Computed values

We ran PBE+U on monoclinic Cr2VWO8 in C2/m, #12 and found that its volume per atom is 10.6 Å³/atom. We ran r2SCAN on triclinic MgVO3 in P-1, #2 and found that its crystal density is 4.10 g cm⁻³, its E_hull (compound itself excluded from the hull) is 24 meV per atom and its atomization energy per atom is 5.77 eV per atom. When Na2BiRuO6 in R-3 is calculated with r2SCAN, the crystal density is 5.67 g cm⁻³ and the atomization energy per atom is 4.10 eV per atom. When TbCoBeSi in Cmcm is calculated with PBE, the crystal density is 6.93 g cm⁻³, the E_hull (compound itself excluded from the hull) is 125 meV per atom and the N(E_F) is 0.45 per eV per atom. When tetragonal FrBaCl3 in I4/mcm, #140 (start: r²SCAN) is calculated with GW (G0W0@r2SCAN), the computed electronic band gap is 7.75 eV. When rhombohedral Pd3Zn4 in R-3, #148 is calculated with r2SCAN, the magnetic moment is 0.00 μ_B/atom. We ran r2SCAN+U on rhombohedral MnTcF6 in R-3, #148 and found that its crystal density is 3.92 g cm⁻³. When trigonal MgZn2P2 in P-3m1, #164 is calculated with HSE06, the computed lowest direct bandgap is 2.16 eV. When monoclinic La2SnTe3 in P2_1/m, #11 is calculated with HSEsol, the volume per atom is 30.7 Å³/atom. When LuCoO3 in P-3m1 is calculated with r2SCAN+U, the crystal density is 7.93 g cm⁻³, the E_hull (compound itself excluded from the hull) is 110 meV per atom and the N(E_F) is 0.05 per eV per atom. We ran r2SCAN+rVV10 on Na3Fe2S4 in Cm and found that its largest atomic magnetic moment is 3.32 Bohr magnetons and its magnetic polarization J is 0.00 T. When tetragonal PmCd4Zn2 in I4/mmm, #139 is calculated with r2SCAN, the E_form is -0.15 eV per atom. We ran r2SCAN+rVV10 on tetragonal UGeTe in I4/mmm, #139 and found that its crystal density is 9.66 g cm⁻³, its E_hull (compound itself excluded from the hull) is 25 meV per atom, its atomization energy per atom is 4.93 eV per atom and its N(E_F) is 0.50 per eV per atom. Measurements on it find a density of 9.81 g/cm³ (tetragonal, X-ray density). We ran r2SCAN on SrSiO3 in Pm-3m and found that its B_0 is 229 GPa. Experiment gives SrSiO3 (Pm-3m) a bulk modulus of 211 GPa (diamond-anvil cell P-V data). When hexagonal V2NiB6 in P6/mmm, #191 is calculated with r2SCAN, the computed electronic band gap is 0.00 eV. When K5NaP2 in Pmmn is calculated with r2SCAN+rVV10, the magnetic moment is 0.00 μ_B/atom. When quadruple perovskite calcium copper titanate is calculated with r2SCAN, the largest atomic magnetic moment is 0.64 Bohr magnetons, the magnetic polarization J is 0.00 T and the lowest energy among non-FM spin configurations, referenced to FM is -6 meV per magnetic atom. When it is measured, the ordered moment is 1 μB (perovskite-like, powder, for Cu, neutron diffraction). When tetragonal V5C2N3 in I4/mmm, #139 is calculated with r2SCAN, the E_form is -0.94 eV per atom. When cubic Ca3PBr3 in Pm-3m, #221 is calculated with a fit to the RPA's screening (on r2SCAN's bands), the reciprocal screening length is 1.19 Å⁻¹. We ran PBE on orthorhombic WFeP in Pnma, #62 and found that its volume per atom is 12.2 Å³/atom. We ran r2SCAN+rVV10 on monoclinic Rb2SiSeS2 in C2/m, #12 and found that its crystal density is 3.10 g cm⁻³ and its atomization energy per atom is 3.82 eV per atom. We ran r2SCAN on Mn4Ni7Cu2Ge3 in Cm and found that its E_form is -0.23 eV per atom. We ran PBEsol on monoclinic cobalt disulfide in C2/m, #12 and found that its volume per atom is 13.9 Å³/atom. Experimentally, CoS2 (Pa-3) has a volume of 14.16 Å³/atom (295 K, diffraction). When orthorhombic RbAgSiP2 in Cccm, #66 is calculated with HSE06, the computed lowest direct bandgap is 1.23 eV. We ran r2SCAN+U on Na8V15O27 in Cm and found that its volume per atom is 10.9 Å³/atom. We ran r2SCAN on monoclinic K3Ca(PO4)2 in C2/m, #12 and found that its crystal density is 2.79 g cm⁻³, its E_hull (compound itself excluded from the hull) is 32 meV per atom and its atomization energy per atom is 4.99 eV per atom. We ran r2SCAN+rVV10 on Cs2KAuF6 in P4/mmm and found that its crystal density is 5.12 g cm⁻³, its E_hull (compound itself excluded from the hull) is 15 meV per atom and its atomization energy per atom is 3.52 eV per atom. When monoclinic NiNbN2 in C2/m, #12 is calculated with r2SCAN+rVV10, the E_form is -0.57 eV per atom. When cubic ReOs4Al3 in Im-3m, #229 is calculated with r2SCAN, the magnetic moment is 0.00 μ_B/atom. We ran r2SCANh on tetragonal Li2PtH4 in I4/mmm, #139 and found that its computed electronic band gap is 2.94 eV. When monoclinic PdTiF8 in C2, #5 is calculated with PET-MAD, harmonic (on a structure that the potential relaxed and DFT didn't), the frequency of the softest zone-centre optic mode with a machine-learning interatomic potential (negative when imaginary) is 51 cm^-1, the highest Γ-point phonon frequency without LO-TO splitting (machine-learning potential) is 775 cm^-1, the lowest cell-doubling zone-boundary phonon frequency (MLIP, imaginary modes shown as negative) is 45 cm^-1, the largest imaginary phonon frequency from a machine-learning potential (given as negative, 0 if none) is 0 cm^-1, the MLIP maximum phonon frequency is 805 cm^-1 and the MLIP-predicted mean phonon wavenumber is 319 cm^-1. When hexagonal Sc2VW2C5 in P-6m2, #187 is calculated with r2SCAN, the crystal density is 8.80 g cm⁻³, the atomization energy per atom is 7.13 eV per atom and the N(E_F) is 0.21 per eV per atom.